Simulation summary

monoclinic Al3GaAs4 (space group Pm, no. 6) by PBEsol+D3(BJ) -> hole eff. mass (directional harmonic avg.) 0.206 m0
zinc-blende GaN (space group F-43m, no. 216), under biaxial strain of +2.4% in the (110) plane by Tersoff (force field) -> strain energy Es 15.37 meV/atom, average in-plane stress (tensile positive) 8.791 GPa
GeSe, 2D sheet, uniaxial strain εxx = +0.8%, x ∥ shortest lattice vector by LDA -> calculated minimum direct band gap 0.875 eV
monoclinic KRbH4N2 (space group Pm, no. 6) by PET-OMat-S (machine-learned potential) -> atomic volume 15 Å3/atom
tetragonal GaTlF4 (space group I-4m2, no. 119) by r2SCAN -> atomic volume 17 Å3/atom
FePt2Pd (space group P4/mmm), on the lattice of FePt2Co by PBEsol -> magnetic moment 1.0 Bohr magnetons per atom
FeCo2WO6 (space group P1) by PBE+U -> atomic volume 11 Å3/atom
orthorhombic PbSn3SeS3 (space group Immm, no. 71) by r2SCAN -> energy per atom referenced to the P4/mmm atomic arrangement -8.746 meV/atom
monoclinic Li2SO4 by PBEsol -> electron effective mass 0.64 m0
rhombohedral Bi2Sb2S3Te3 (space group R3m, no. 160) by r2SCAN+D3(BJ) -> calculated minimum direct band gap 0.486 eV
rhombohedral TiPbBr6 (space group R3, no. 146) by LDA -> hole eff. mass (directional harmonic avg.) 1.283 m0
wurtzite AlN, ε_[0001] = +0.5%, uniaxial by PBEsol -> atomic volume 10 Å3/atom [observed: unstrained AlN (P63mc): volume 10.43 Å³/atom (diffraction)]